Calculated properties

As measured, CoGeO3 (C2/c) has an ordered moment of 2.86 μB (single crystal, for Co, 3 K, single-crystal neutron diffraction). Calculations on rhombohedral CoGeO₃ (cobalt metagermanate) [R32, rhombohedral] (ferromagnetic order) with LDA+U yield a maximum spin magnetic moment on a single atom of 2.612 Bohr magnetons. With DFT (r2SCAN), we obtain for monoclinic thallium vanadium fluoride Tl₃VF₇ [Cm, monoclinic] a maximum spin magnetic moment on a single atom of 0.970 Bohr magnetons. Calculations on rhombohedral BaNiTe₂O₈ [R-3, rhombohedral] (spiral magnetic structure, 120° turn angle) with hybrid DFT (HSE06) yield a maximum spin magnetic moment on a single atom of 1.690 Bohr magnetons and a ΔE with respect to the FM-start solution of 0.587 meV per Ni atom. With hybrid DFT (HSE06), we obtain for monoclinic MnSn₂O₂Cl₂ [C2/m, monoclinic] (FM configuration) a maximum spin magnetic moment on a single atom of 4.548 Bohr magnetons.